First-principles data

r²SCAN run on fcc La (space group Fm-3m) finished: mean atomic volume = 37 Å^3/atom; vs observed: volume 37.30 Å³/atom (diffraction)
r²SCAN+U run on CoPtF₆ (space group R-3) finished: mean atomic volume = 12 Å^3/atom; vs observed: volume 12.46 Å³/atom (diffraction)
r²SCAN run on V₆GeSi (space group Pm-3) finished: mean atomic volume = 13 Å^3/atom
r²SCAN run on RbHCl2 (space group I4/mcm) finished: mean atomic volume = 26 Å^3/atom
r²SCAN run on Hf₃Fe₂Si₃ (space group Cmcm) finished: mean atomic volume = 15 Å^3/atom
r²SCAN+rVV10 run on NbSbTe (space group C2/m) finished: mean atomic volume = 24 Å^3/atom
r²SCAN run on CuSi₂P₃ (space group Cc) finished: mean atomic volume = 18 Å^3/atom
r²SCAN run on Li₆MgI₈ (space group Fm-3m) finished: mean atomic volume = 29 Å^3/atom